Computed values

bcc titanium by DFT (PBE) → volume 17.3 Å³/atom; vs experiment: volume = 17.68 Å³/atom (298 K, diffraction)